Computed values

| crystal | symmetry | case | theory | remark | largest on-site spin moment [Bohr magnetons] | measured |
|---|---|---|---|---|---|---|
| Al$_2$V$_2$O$_7$ (001) surface | C2/c | 4.8 Å thick layer | DFT-PBEsol | - | 0.771 | - |
| CuCr2Te4 | I41/amd | Fe substituting for Cu, 1 in 4 | v2-sregTM | - | 3.196 | - |
| Hf$_2$ZrCr$_2$N$_5$ | R$\bar{3}$m | - | DFT-HSE06 | - | 2.655 | - |
| Ag$_2$Cu$_3$F$_8$ (110) surface | C2/m | 15.3 Å thick layer | DFT-PBEsol | - | 0.711 | - |
| Rb$_4$RhO$_4$ | C2/m | - | DFT (LDA) | doubtful: the run may have ended in a false, metastable or unconverged electronic or spin state | 0.078 | - |
| CuSiO$_3$ | Pmma | Sn$_{Si}$, 1 in every 6 substituted | rVV10 | not the ground state | 0.659 | - |
| CrTe$_2$I | C2/m | two-dimensional crystal, 2-layer stack | r2SCAN+rVV10 | - | 3.332 | - |
| tetragonal SrHfO$_3$ | - | Y$_{Hf}$, 1 in every 6 substituted | r2SCAN+D3(BJ)-ATM | doubtful: the cell's symmetry or starting geometry may have kept it from a lower structure | 0.251 | - |
| TiCoPtAl | R3m | - | OFR2 | - | 1.456 | - |
| La2TaNbO8 | C2 | N substituting for O (site 1 of 4), 1 in 16 | DFT-PBEsol | doubtful | 0.456 | - |
| RbFeGaF$_6$ | P312 | - | MGGAC | - | 3.750 | - |
| Na2FeBr4 | Cmmm | - | optB86b-vdW+U | - | 3.749 | - |
| MnZnTi2O6 | R3 | - | DFT (LDA) | - | 4.590 | - |
| Fe2MnSnN | P4/mmm | Ga substituting for Sn, 25% Ga | vdW-DF | - | 1.322 | - |
| GeCu2O4 | C2/c | - | MS-PBEl | - | 0.670 | GeCu2O4 (I41/amd): ordered moment 0.89 μB (for Cu, 2 K, neutron powder diffraction) |
| Ca$_4$IrO$_6$ | R$\bar{3}$c | - | r2SCAN+D3(BJ)-ATM | - | 0.505 | ordered moment 0.42 μB (for Ir, taking the moments' arrangement from a calculation, at 4 K, by neutron diffraction, on a powder) |
| Cs$_2$Rh$_2$NiS$_4$ | Fmmm | - | DFT-r2SCAN | - | 0.685 | - |
| NpO | Fm$\bar{3}$m | - | LDA+U | - | 3.080 | - |
| Sc2VAlO6 | R3 | - | DFT-r2SCAN | - | 1.592 | - |
| MoInO$_4$ (010) surface | Cmmm | 13.6 Å thick layer | rVV10 | - | 0.908 | - |
| Sr$_3$FeN$_3$ | P6$_3$/m | V$_{Fe}$[0], 28-atom supercell | DFT-r2SCAN | - | 1.635 | - |
| MoGe2O6 | C2/c | (001) surface, 7.9 Å film | HSEsol | - | 0.580 | - |
| PrIrGe | Pnma | - | GAM | - | 2.187 | - |
| LiNbO3-type ZnGeO$_3$ | - | Re$_{Ge}$, 1 in every 8 substituted | HISS | doubtful: differences from other cells or methods may come from unequal k-meshes, smearings or other settings | 1.788 | - |
| FeBi2 | I4/mcm | (101) surface, 8.7 Å film | DFT-HSE06 | doubtful: the result may have an error that comes from the set-up or the analysis | 3.099 | - |
| MnFe$_2$Al | I4/mmm | - | optPBE-vdW | - | 2.109 | - |
| Ba$_2$VO$_4$ (001) surface | I4/mmm | 13.3 Å thick layer | DFT-r2SCAN | - | 0.976 | - |
| Gd2O3 | - | (11-20) film, about 7 Å thick, with Sc for the outermost Gd | DFT-r2SCAN | - | 6.881 | - |
| KGdS$_2$ (11$\bar{2}$0) surface | R$\bar{3}$m | 6.1 Å thick layer | HISS | - | 7.015 | - |
| Ag4Cd8Tl4S15Cl | Cm | - | TM | doubtful | 0.022 | - |
| NiGaAlO$_4$ | Imma | - | DFT (LDA) | not the ground state | 1.500 | - |
| Cr2MoVN4 | P-6m2 | (11-20) surface, 4.1 Å film | DFT-r2SCAN | doubtful: differences from other cells or methods may come from unequal k-meshes, smearings or other settings | 1.891 | - |